Crystal; Space group; Case; Method; Remark; Result; lab value
L10 PtV; -; -; MEAM (force field); -; frequency of the lowest Γ-point optical mode (negative values denote imaginary frequencies) 250.6 1/cm; -
rhombohedral ordered Cs0.5Rb0.5H; R3m; -; mBEEF; -; reciprocal of the direction-averaged inverse hole effective mass 1.131 m0; -
trigonal WAlScO6; P-31c; -; r2SCAN; without LO-TO splitting; maximum zone-center phonon frequency (no LO-TO splitting) 829 1/cm; -
tetragonal SnAuMg2; P4/mmm; -; HSE06; -; formation energy -0.34 eV atom⁻¹; -
tetragonal Ni2B; I4/mcm; under an applied pressure of 4.5 GPa; r2SCAN; -; "a 4.905 Å; c 4.187 Å; mass density 8.455 g/cm³; average distance from each atom to its closest neighbor 2.100 Å; shortest Ni–neighbor distance in the first coordination shell 2.103 Å; largest Ni–ligand distance in the first coordination shell 2.667 Å"; "Ni2B (CuAl2 type, I4/mcm) at ambient pressure: a = 4.99, c = 4.244 Å; Ni2B (I4/mcm) at ambient pressure: density 7.9 g/cm³ (298 K)"
cubic ordered Mg0.25Cd0.75O; P-43m; +1.5% [110] uniaxial strain; HSE12; without LO-TO splitting; maximum zone-center phonon frequency (no LO-TO splitting) 510 1/cm; -
rhombohedral Cd4SSe2Te; R3m; -; r2SCAN; -; mean atomic volume 23.5 Å³ per atom; -
rhombohedral Al2GaLuS6; R3m; -; PBEsol; -; calculated lowest direct band-gap energy E_dir 1.245 eV; -
tetragonal MoAs; P4/nmm; -; r2SCAN; -; bulk resistivity at room temperature 21.9 μΩ cm; -
rhombohedral Al3BAs4; R3m; -; r2SCAN; -; "a 3.869 Å; c 38.29 Å; mass density 3.928 g/cm³; average distance from each atom to its closest neighbor 2.314 Å"; -
InGa2BSb3P; Cm; -; PBEsol; -; frequency of the lowest Γ-point optical mode (negative values denote imaginary frequencies) 28.47 1/cm; -
2H-SnS2; P-3m1; +1.5% [0001]/[11-20] shear strain; HSE06+D3; -; calculated energy gap 2.47 eV; SnS2 (P-3m1): band gap 2.1 eV (n-type)
wurtzite BeS; -; -; AFQMC; -; energy of cohesion 4.569 eV atom⁻¹; BeS (F-43m): cohesive energy 4.34 eV per atom (four-coordinate structure)
rhombohedral In2YKI6; R3; -; PET-OMAD-S (machine-learned potential); -; formation energy -1.15 eV atom⁻¹; -
tetragonal Nb2V; I4/mmm; using the VW2 cell parameters; r2SCAN+SOC; -; calculated energy gap 0.00 eV; -
tetragonal Al2ZnSiN4; I-42m; -; HSE06; without LO-TO splitting; maximum zone-center phonon frequency (no LO-TO splitting) 841 1/cm; -
chalcopyrite ZnGeAs2; I-42d; -; r2SCAN; -; "frequency of the lowest Γ-point optical mode (negative values denote imaginary frequencies) 74.74 1/cm; Tr(κ_L)/3 at 300 K 19.78 W/m-K; basal-plane (⊥ c) lattice thermal conductivity at T = 300 K 19.27 W/m-K; lattice thermal conductivity parallel to c (300 K) 20.80 W/m-K; Tr(κ_L)/3 at 300 K with zero isotopic mass variance 20.42 W/m-K"; thermal conductivity 11 W/(m K) (300 K), thermal conductivity 0.11 W/(cm K) (300 K)
YCoAl5; P4/mmm; +3% uniaxial strain along [100], other dimensions held; r2SCAN; -; "electronic density of states near the Fermi level (within about 0.2 eV) 0.265 states/eV per atom; ΔE vs. the undeformed cell 9.622 meV/atom; stress along the uniaxial loading direction (positive for tension) 5.938 GPa"; -
tetragonal Cd2SrSi2; I4/mmm; -; HSE06; -; calculated energy gap 0.00 eV; -
trigonal Sc2O2S; P-3m1; -; PBEsol; -; "reciprocal of the direction-averaged inverse hole effective mass 0.678 m0; Voigt–Reuss–Hill shear modulus 78.50 GPa; E_VRH 200.2 GPa; C11 243.9 GPa; C12 107.3 GPa"; -
tetragonal Ir4Sc2Mg2B; I4/mmm; -; HSE06; -; calculated energy gap 0.00 eV; -
Heusler MnCo2Si; Fm-3m; +4.5% biaxial strain in the (110) plane; WC; -; magnetic moment 1.25 Bohr magnetons per atom; unstrained MnCo2Si (L2_1 Heusler, Fm-3m): saturation moment per atom 1.25 μB
hexagonal Ti2Si3; P63/mmc; -; PBEsol; -; "C33 224.5 GPa; C44 122.0 GPa; Hill-averaged Poisson ratio 0.303; polycrystalline P-wave velocity 7.203 km s⁻¹; isotropic aggregate V_S 3.826 km s⁻¹; Debye temperature (elastic) 504.6 K"; -
BaNbBiO6; P312; -; PET-MAD-S 1.6+D3(BJ) (machine-learned potential); -; mean atomic volume 16.4 Å³ per atom; -